Computed values

LDA gives rhombohedral SnZnTe2 in R3m, No. 160 (at p = 1 GPa) (remark: without LO-TO splitting) a highest zone-center phonon frequency of 210 cm-1.

r2SCAN gives tetragonal MgZr2Ti in P4/mmm, No. 123 a formation energy of 0.0 eV/atom.

WC predicts that Y2PdTe in R-3m has a density of states within about 0.2 eV of the Fermi level of 0.647 states/eV per atom and a mean Fermi velocity of 3.299 10⁵ m/s.

r2SCAN gives t-hafnia ((001)-plane biaxial strain: -3.6%) a calculated smallest direct gap of 5.362 eV. When unstrained HfO2 (monoclinic, P21/c) is measured, the smallest direct gap is 5.61 eV (powder, 300 K, diffuse reflectance).

PBEsol gives TiNb4AlC2 in P-6m2 (remark: without LO-TO splitting) a highest zone-center phonon frequency of 644 cm-1.

r2SCAN predicts that tetragonal Na2TlPS4 in I-42m, No. 121 has a lowest optical phonon at the zone centre (negative if imaginary) of 41.49 cm⁻¹, a mean electronic relative permittivity of 4.517, a long-wavelength refractive index (mean over directions) of 2.125 and a birefringence (extraordinary less ordinary index) of 0.113.

r2SCAN gives cubic Sr3BiO in Pm-3m, No. 221 a density of 5.835 g/cm³, a mean distance to the nearest neighbour of 2.804 Å, a lattice constant a of 5.178 Å and a mean distance from the Bi site to its 12 nearest neighbours of 3.661 Å.

PBEsol gives Lu2BiTe in R-3m an elastic Debye temperature of 201.7 K.

r2SCAN predicts that triclinic RbSnScF6 in P1, No. 1 (remark: doubtful; without LO-TO splitting) has a highest zone-center phonon frequency of 571 cm-1.

HSE06 predicts that monoclinic ordered Sr0.75Ca0.25O2 in P2, No. 3 has a highest zone-centre vibration of the computed cell of 949.4 cm⁻¹ and an energy of mixing from SrO2 and CaO2 in the C2/c structure of 10.64 meV/atom.

rVV10 gives trigonal AlSeCl in P3m1, No. 156 a calculated band gap of 3.0 eV.

PBEsol gives tetragonal SrLiBi in I41md, No. 109 a lowest optical phonon at the zone centre (negative if imaginary) of 47.03 cm⁻¹.